Computed values

Calculations on Ta2PdO7 in Pnna with r2SCAN+rVV10 yield a heat of formation of -2.28 eV per atom.
Calculations on NbCrO5 in P1 with r2SCAN+U+rVV10 yield a volume of 12.1 Å³/atom.
Calculations on Ba4SnC3 in C2/m with AFQMC on cohesion (against r2SCAN) yield an AFQMC correction to E_coh of -0.17 eV per atom.
Calculations on zirconium(IV) carbonate (Zr(CO3)2) in Fdd2 with r2SCAN+rVV10 yield a net magnetization of 0.00 μB per atom.
With r2SCAN meta-GGA, we obtain for Cu2Ni6Co2H5 in Cmmm a bulk modulus of 191 GPa.
In the lab, CuSiO3 (R-3) shows a volume of 15.50 Å³/atom (diffraction). Calculations on copper metasilicate (CuSiO3) in Pmma with r2SCAN+U+rVV10 yield a volume of 11.2 Å³/atom.
Calculations on CrAlZn3N4 in P21/c with r2SCAN meta-GGA yield a heat of formation of -0.50 eV per atom.
With r2SCAN meta-GGA, we obtain for CrTaTi in Cmmm a largest local moment of 2.71 Bohr magnetons, a volume magnetization μ0M of 0.18 T and a modulus of the electron spin polarization P(EF) of 10 %.